GGA-PBE predicts that ordered In0.375Ga0.5Al0.125N in Pm, No. 6 has a CBM effective mass of 0.09 m₀.

GGA-PBE predicts that ordered In0.5Al0.5N in R3m, No. 160 (+1.6% [0001] uniaxial strain) has an average Poisson strain of -0.344 %.

PET-OMat-S (machine-learned potential) gives Au10InBi in C2, No. 5 ((100) biaxial strain, ε = -0.5%) a volume per atom of 19.2 Å3/atom.

GGA-PBE predicts that Fe2Pt3Ni3 in Cmmm, No. 65 (external pressure of 20 GPa) has a volume per atom of 12.2 Å3/atom.

GGA-PBE predicts that LaScTa2O8 in P2 (remark: doubtful) has a hole conductivity effective mass (directional harmonic mean) of 3.140 m₀.

rev-vdW-DF2 gives GeSe in F-43m, No. 216 a volume per atom of 31.4 Å3/atom. Measurements on GeSe (Pnma) find a volume of 22.91 Å³/atom (diffraction).

PET-OMat-S (machine-learned potential) gives Zn2LaTaN4 in I-4m2, No. 119 (external pressure of 6 GPa) a volume per atom of 12.9 Å3/atom.

GGA-PBE gives Sm3Fe4Si4 in Immm, No. 71 an a-axis lattice constant of 4.185 Å, a b-axis length of 6.582 Å and a lattice parameter c of 13.64 Å.

HSE06@PBE predicts that YLuSe2F2 in R-3m (+0.8% biaxial strain in the (0001) plane) has a calculated bandgap of 2.87 eV.

GGA-PBEsol gives Ti2Si3C5 in R3m, No. 160 (+0.8% [1-100] uniaxial strain) (remark: doubtful) a hole conductivity effective mass (directional harmonic mean) of 1.415 m₀.

GGA-PBE gives BaLa3As3S in P-6m2, No. 187 a hole conductivity effective mass (directional harmonic mean) of 0.371 m₀.

r²SCAN gives a two-dimensional structure of TaS2 an electron work function of 6.07 eV.

PET-OMat-S+D3(BJ) (machine-learned potential) gives BaCaTi2O6 in Fm-3m (+2.4% biaxial strain in the (001) plane) a volume per atom of 12.6 Å3/atom.

PBE+U gives a two-dimensional structure of CuNiO4 (biaxial in-plane strain ε = +3%) an electron affinity (EA) of 7.79 eV.

WC gives FePt2Li in P4/mmm, No. 123 (remark: not the ground state) an electronic density of states near the Fermi level (within about 0.2 eV) of 0.751 states/eV per atom, an average electron speed at the Fermi level of 3.620 10⁵ m/s, a spin polarization near the Fermi level of -50.87 % and a highest spin moment of any atom of 3.145 Bohr magnetons.

HSE predicts that a two-dimensional structure of ordered Zr0.5Ti0.5S3 (remark: doubtful) has an electron affinity (EA) of 4.88 eV.

PET-OMat-S+D3(BJ) (machine-learned potential) predicts that In2Ga6Se5S3 in P3m1 (at 0.5 GPa) has a volume per atom of 24.1 Å3/atom.

GGA-PBE predicts that Rb2TeCl3Br3 in R3m, No. 160 has a hole conductivity effective mass (directional harmonic mean) of 1.892 m₀.

r²SCAN predicts that CaPtBi in P-6m2 (at 2 GPa) has an electronic density of states near the Fermi level (within about 0.2 eV) of 0.260 states/eV per atom and an average electron speed at the Fermi level of 8.195 10⁵ m/s.

PBE+D3(BJ) gives ordered Hf0.5Ti0.5I4 in P2, No. 3 (+0.5% [100] uniaxial strain) (remark: doubtful) a CBM effective mass of 2.16 m₀.

r²SCAN+D4 predicts that In2O3 in C2/m, No. 12 (+2% biaxial strain parallel to (100), zero out-of-plane strain) has a calculated bandgap of 1.35 eV. As measured, unstrained In2O3 (Ia-3) has a band gap of 2.7 eV (300 K, indirect).

GGA-PBEsol predicts that Ge2Sc2Te5 in P-3m1, No. 164 has a CBM effective mass of 0.50 m₀.

GFN1-xTB (tight binding) gives ordered Ge0.25Si0.75 in P3m1, No. 156 a compression modulus of 81 GPa.

WC gives Mg2AgCd in Fm-3m (remark: without LO-TO splitting) an ω_max(Γ) of 247 cm-1.

HSE06@PBE gives InGaS3 in R3c, No. 161 (+1.5% [11-20]/[1-100] shear strain) (remark: doubtful: the step to a band edge, which was taken from another method's bands, may not hold here) a calculated min. direct gap of 1.079 eV. Experimentally, unstrained InGaS3 (P61) has a band gap of 2.73 eV (imaging spectroscopic ellipsometry).

DFT-LDA predicts that TaWS4 in P-6m2 has an electronic density of states near the Fermi level (within about 0.2 eV) of 0.391 states/eV per atom, an arithmetic mean of the Voigt and Reuss shear moduli of 44.86 GPa, a VRH-averaged elastic modulus E of 110.9 GPa, a stiffness matrix element C11 of 239.2 GPa, a stiffness matrix element C12 of 68.57 GPa and a stiffness matrix element C13 of 11.52 GPa.

AM05 gives SnSi2O6 in C222, No. 21 (remark: doubtful) a hole conductivity effective mass (directional harmonic mean) of 2.027 m₀.

r²SCAN gives a two-dimensional structure of ordered Hf0.75Zr0.25Se2 (uniaxial strain ε_xx = +3%, x ∥ shortest lattice vector) a hole conductivity effective mass (directional harmonic mean) of 0.200 m₀.

DFT-LDA gives cubic BaZrO3 in Pm-3m, No. 221 ((001) biaxial strain, ε = +1.5%) (remark: doubtful) a total (electronic + ionic) dielectric constant of 81.9. When unstrained BaZrO3 (cubic perovskite, Pm-3m) is measured, the static permittivity is 43.

GGA-PBEsol gives WSnS2Te2 in Imm2, No. 44 ((100) biaxial strain, ε = +1%) a volume per atom of 28.1 Å3/atom.

MACE-MPA-0 (machine-learned potential) gives BiSb in R3m, No. 160 (+3% [0001] uniaxial strain) (remark: doubtful: it relaxed to a cell whose proportions differ from the given one's by over 8%) a strain energy of 1.590 meV atom⁻¹ and a uniaxial stress σ (positive in tension) of 0.495 GPa.

GGA-PBE predicts that NbP in I41md, No. 109 ((100) biaxial strain, ε = -4.5%) has a strain energy of 65.27 meV atom⁻¹ and a half-trace of the in-plane stress tensor (compression negative) of -15.12 GPa.